First-principles data

FePd3B4 in Pm / GGA-PBEsol / net magnetic moment: 0.12 μB/atom
PtRh2Ni3Al6 in Pmm2 / SevenNet-0 (machine-learned potential) (remark: doubtful: it relaxed to a cell whose proportions differ from the given one's by over 8%) / bulk modulus: 162 GPa
germanium-I / GGA-PBE / shear modulus (Hill average): 44.05 GPa / Young's modulus (Hill average): 106.2 GPa / elastic constant C11: 104.4 GPa / elastic constant C12: 37.89 GPa / elastic constant C44: 53.15 GPa / Poisson's ratio (Hill average): 0.205; vs experiment: shear modulus = 56.6 GPa (diamond, isotropic polycrystal average), Young's modulus = 130 GPa, C11 = 129 GPa (diamond), C12 = 48 GPa (diamond), C44 = 67.1 GPa (diamond structure), Poisson's ratio = 0.278 (close to -s12/s11, cube-axis value)
InSc3O6 in Cm / GGA-PBE / volume: 13.7 Å³/atom
La2YLuO6 in Pm, -0.8% isotropic strain within the (100) plane / PET-OMat-S (machine-learned potential) / energy relative to the unstrained cell: 1.367 meV/atom / mean in-plane stress, positive in tension: -1.799 GPa
Be2Si in Fm-3m / DFT-LDA / volume: 11.8 Å³/atom
MAX-phase niobium gallium carbide / GGA-PBEsol / formation energy: -0.62 eV/atom
CaAgAs in P63/mmc, +3% strain along the [11-20] axis, no transverse cell relaxation / r2SCAN meta-GGA / mean distance to the nearest neighbour: 2.803 Å / shortest distance from As to its first shell of neighbours: 2.604 Å / longest distance from As to its first shell of neighbours: 2.619 Å
PbZnSe2 in P63mc / HSE06 hybrid DFT / theoretical band gap: 1.05 eV
AlNbAs2Br2, isolated sheet, under an in-plane biaxial strain of +1.6% / GGA-PBEsol / theoretical band gap: 0.54 eV
CdMnS2 in R3m / GGA-PBEsol (remark: not the ground state) / mean electron effective mass: 0.08 m_e
CuPt-ordered InGaP2 / PBE+D3(BJ) / theoretical smallest direct gap: 0.736 eV; vs experiment: band gap = 1.85 eV (CuPt-ordered, 298 K, ordered alloy, smallest gap observed)
tin in Pm-3m / GGA-PBE (remark: doubtful) / density of states within about 0.2 eV of the Fermi level: 0.598 states/eV per atom
GaAlN2 in P3m1, -1.5% isotropic strain within the (11-20) plane / GGA-PBE / static dielectric constant: 9.4
rock-salt scandium nitride in Fm-3m / GGA-PBE / Poisson's ratio (Hill average): 0.190 / longitudinal speed of sound in a polycrystal: 9.669 km/s / transverse speed of sound in a polycrystal: 5.984 km/s / elastic Debye temperature: 870.7 K; vs experiment: Debye temperature = 721 K
Ru4Pt2NiAl7 in P4mm, -2.4% uniaxial strain parallel to [110] / r2SCAN meta-GGA / density of states within about 0.4 eV of the Fermi level: 0.418 states/eV per atom / energy relative to the unstrained cell: 7.673 meV/atom / uniaxial stress, positive in tension: -7.711 GPa
TaNbO5 in C2/m, C2/m-ordered, unlike-pair fraction 100% / GGA-PBEsol / theoretical band gap: 2.64 eV
TlFeSe2O8 in P321 / PBE+U / largest spin moment on one atom: 4.340 μB
Bi2TaNbO8 in Pm, -1.5% uniaxial strain parallel to [100] / PET-OMAD-S (machine-learned potential) / volume: 13.7 Å³/atom
carbon, isolated sheet, under an in-plane biaxial strain of -0.8% / GGA-PBEsol (remark: without LO-TO splitting) / highest zone-center phonon frequency: 1637 cm-1
Li4RuCo3O8 in R-3m / CHGNet 0.3.0 (machine-learned potential) / lowest optical phonon at the zone centre (negative if imaginary): 122.2 cm⁻¹
Li2Co3TaO8 in R-3m / GGA-PBEsol / mean electron effective mass: 1.82 m_e
tetragonal barium peroxide, -2% isotropic strain within the (110) plane / MACE-MPA-0 (machine-learned potential) / energy relative to the unstrained cell: 7.974 meV/atom / mean in-plane stress, positive in tension: -3.865 GPa
Fe2Ni3Ag3 in P4mm / SevenNet-l3i5 (machine-learned potential) / lowest optical phonon at the zone centre (negative if imaginary): -34.60 cm⁻¹
chalcopyrite copper gallium sulfide in I-42d / GGA-PBEsol / volume: 18.6 Å³/atom; vs experiment: volume = 18.72 Å³/atom (diffraction)
PbMgSSe in Pmm2 / TASK / mean electron effective mass: 0.48 m_e
Zn4SSe3 in P3m1 / GGA-PBEsol / volume: 21.6 Å³/atom
AgBr in Fm-3m, on the lattice of AgCl / GGA-PBE (remark: without LO-TO splitting) / highest zone-center phonon frequency: 110 cm-1; vs experiment: unstrained AgBr (Fm-3m): highest zone-centre phonon = 79 cm⁻¹ (290 K, far-infrared reflection)
alpha-selenium monobromide, +0.8% isotropic strain within the (010) plane / rev-vdW-DF2 (remark: doubtful) / hole mass (harmonic mean over directions): 1.476 m_e
VSeTe, sheet, -1% biaxial strain in its plane / GGA-PBEsol / electron affinity: 5.18 eV
Mg2CdPAs in P3m1 / PET-OMAD-S (machine-learned potential) / formation energy: -0.44 eV/atom
GeSi3 in Pmn21, +0.75% isotropic strain within the (001) plane / GGA-PBEsol / volume: 20.8 Å³/atom